First-principles data

Bi2SbSe3 (No. 156), in the Bi2SbTe3 lattice / DFT-LDA / density of states within about 0.4 eV of the Fermi energy 0.163 states/eV per atom
Ir3Te5Se (Cm) / DFT (PBE) / average volume per atom 23.8 Å^3/atom
Cd6Se5Te (Cm) / Stillinger-Weber (force field) / average volume per atom 28.7 Å^3/atom
Mo2SiGe3 (Pm), +2% biaxial strain in the (001) plane / DFT (PBEsol) / density of states within about 0.4 eV of the Fermi energy 0.137 states/eV per atom / strain energy E_s 13.09 meV atom⁻¹ / average in-plane stress (tensile positive) 6.859 GPa
MoGeSi (No. 65), +2.4% strain along [001], no Poisson relaxation / DFT (PBE) / nearest-neighbor distance averaged over all atoms 2.642 Å / shortest Si nearest-neighbour distance 2.591 Å / distance from Si to its farthest first-shell neighbor 2.760 Å
BePbSeS (No. 25), in the BeCdSeS lattice / DFT (PBEsol) / calculated band gap E_g 0.00 eV
Hf2Ni (I4/mcm) / DFT-LDA / E_form -0.38 eV/atom
MgCdZnO3 (No. 156) / MACE-MPA-0+D3(BJ) (machine-learned potential) / E_form -1.82 eV/atom
corundum-type diindium trioxide / PW91 / average volume per atom 13.5 Å^3/atom [experiment: volume = 12.61 Å³/atom (diffraction)]
Li5FeGe2O8 (No. 5) / PBE+U / magnetic moment per atom 0.31 μB per atom
Pd2GeSi (No. 123) / SevenNet-l3i5 (machine-learned potential) (remark: doubtful: it relaxed to a cell whose proportions differ from the given one's by over 8%) / lowest optical phonon frequency at Γ (imaginary shown as negative) -64.30 cm-1
InGaAl2O6 (No. 8) / SevenNet-l3i5 (machine-learned potential) / lowest optical phonon frequency at Γ (imaginary shown as negative) 101.8 cm-1
calcium carbodiimide (CaCN2) (No. 166), biaxially strained by -0.5% in the (0001) plane / DFT (r2SCAN) / orientationally averaged effective hole mass (harmonic average) 0.863 m0 / strain energy E_s 0.247 meV atom⁻¹ / average in-plane stress (tensile positive) -0.572 GPa
Mo2Fe (No. 69) / EAM (force field) / average volume per atom 14.4 Å^3/atom
Ag3Al4 (No. 139) / DFT (r2SCAN) / average volume per atom 16.4 Å^3/atom
Hf3ZrN4 (Pm-3m) / DFT (PBEsol) / cell length a 4.514 Å / calculated density 12.32 g/cc / nearest-neighbor distance averaged over all atoms 2.257 Å
MoW2S9 (No. 65), pressure: 4 GPa / MACE-MPA-0 (machine-learned potential) / average volume per atom 24.8 Å^3/atom
rhombohedral tungsten(IV) sulfide, biaxially strained by -4.5% in the (0001) plane / PBE+D3(BJ) / out-of-plane strain ε_⊥ for the (0001) orientation 2.331 %
SnZrO3 (No. 160), biaxially strained by +0.5% in the (0001) plane / DFT (PBEsol) / cell length a 5.914 Å / lattice constant c 7.195 Å / calculated density 5.896 g/cc / nearest-neighbor distance averaged over all atoms 2.067 Å / shortest O nearest-neighbour distance 2.027 Å / distance from O to its farthest first-shell neighbor 2.225 Å
AgCuO (No. 67), [001] axis strained uniaxially by +3.6% / PBE+D3 / lowest optical phonon frequency at Γ (imaginary shown as negative) 61.17 cm-1
MgCl2 (P42/mnm), -1% biaxial strain in the (001) plane / DFT (PBE) / out-of-plane strain ε_⊥ for the (001) orientation 0.794 %
Hf3Si3N8 (No. 5) / DFT (PBEsol) / average volume per atom 11.5 Å^3/atom
Co2Si-type dinickel germanide, -3% biaxial strain in (100), no Poisson relaxation / DFT (PBE) / density of states within about 0.4 eV of the Fermi energy 0.437 states/eV per atom / strain energy E_s 32.03 meV atom⁻¹ / average in-plane stress (tensile positive) -15.12 GPa
LaBiAl2O6 (No. 125) / DFT (r2SCAN) / calculated density 7.659 g/cc / nearest-neighbor distance averaged over all atoms 2.017 Å / cell length a 5.330 Å / lattice constant c 7.599 Å
hexagonal InGaO3 (No. 194), [0001] axis strained uniaxially by +1.5% / DFT (PBEsol) / strain energy E_s 1.359 meV atom⁻¹ / uniaxial stress (tension positive) 2.951 GPa
MoSSe, sheet, +2% biaxial strain in its plane / DFT (r2SCAN) / CBM effective mass 0.43 m0
Ni4GeSi3 (R3), +2.4% biaxial strain in the (0001) plane, other dimensions held / DFT-LDA / density of states within about 0.2 eV of the Fermi energy 0.385 states/eV per atom
nickel (Ni) (No. 139) / DFT (r2SCAN) (remark: doubtful) / magnetic moment per atom 0.67 μB per atom [experiment: Ni (fcc, Fm-3m): saturation moment per atom = 0.606 μB (0 K)]
wurtzite copper monoiodide (No. 186) / PBE+D3(BJ) / C33 81.22 GPa / C44 11.26 GPa / isotropic Poisson ratio (VRH) 0.365 / longitudinal sound velocity v_l (polycrystalline) 3.323 km s⁻¹ / aggregate shear-wave velocity V_S 1.531 km s⁻¹ / elastic-constant Debye temperature T_D 171.3 K [experiment: CuI (zincblende, F-43m): longitudinal speed of sound = 2.797 km/s (single crystal, 300 K, Hill average of single-crystal constants, ultrasonic pulse), Debye temperature = 181 K]
MgAl (No. 166), [1-100] axis strained uniaxially by -3% / DFT-LDA / average volume per atom 18.3 Å^3/atom
In5P3As2 (No. 119) / DFT (r2SCAN) (remark: without LO-TO splitting) / ω_max(Γ) 325 cm-1
Cs2K3NaO2Te (No. 115) / MACE-MPA-0 (machine-learned potential) / C44 5.57 GPa / isotropic Poisson ratio (VRH) 0.309 / longitudinal sound velocity v_l (polycrystalline) 3.078 km s⁻¹ / aggregate shear-wave velocity V_S 1.618 km s⁻¹ / elastic-constant Debye temperature T_D 163.0 K